Formula; Symmetry; Case; Theory; Result; measured
h-WO3; P6/mmm; under biaxial strain of +2% in the (11-20) plane; DFT (r2SCAN); "E_strain 17.94 meV atom⁻¹; half-trace of the in-plane stress tensor (compression negative) 9.550 GPa"; -
orthorhombic Ag2Se3; Immm; -; DFT (PBEsol); volume per atom 21.8 Å3/atom; -
rhombohedral MgZnSe2; R3m; under biaxial strain of +2.4% in the (10-10) plane; GW (G₀W₀@PBEsol); computed min. direct gap 2.435 eV; -
cubic Cd3ZnS4; P-43m; -; SCAN; volume per atom 23.5 Å3/atom; -
orthorhombic Ba2SrY3Ag3Sn3; Imm2; under biaxial strain of -1% in the (100) plane; SevenNet-l3i5 (machine-learned potential); "E_strain 0.691 meV atom⁻¹; half-trace of the in-plane stress tensor (compression negative) -0.426 GPa"; -
WTiS2Se2; P-6m2; -; rev-vdW-DF2; ΔHf -0.94 eV/atom; -
W2NiPt; Pmmm; -; DFT (r2SCAN); "lattice parameter a 2.682 Å; b lattice parameter 3.992 Å; lattice parameter c 5.355 Å; crystallographic density Dx 18.00 g/cm3; average nearest-neighbor distance ⟨dNN⟩ 2.608 Å"; -
tetragonal Mg2ZrRh4Ge; P4/mmm; -; MACE-MPA-0 (machine-learned potential); volume per atom 15.3 Å3/atom; -
tetragonal KCoF3; P4/mmm; ε_[001] = -0.75%, uniaxial; SevenNet-l3i5 (machine-learned potential); "E_strain 0.240 meV atom⁻¹; uniaxial stress σ (positive in tension) -0.759 GPa"; -
trigonal HfTi4Se5Te5; P3m1; -; SCAN+rVV10; N(E) within ~0.4 eV of EF 0.425 states/eV per atom; -
β-V2O5; P21/m; ε_[010] = +3%, uniaxial; HSE06+D3(BJ); computed band gap 2.69 eV; unstrained V2O5 (orthorhombic Pmmn): optical gap 2.11 eV (powder, 300 K, UV-vis diffuse reflectance)
monoclinic HfSnGe2O8; C2/m; -; DFT (PBEsol); static dielectric constant ε0 16.5; -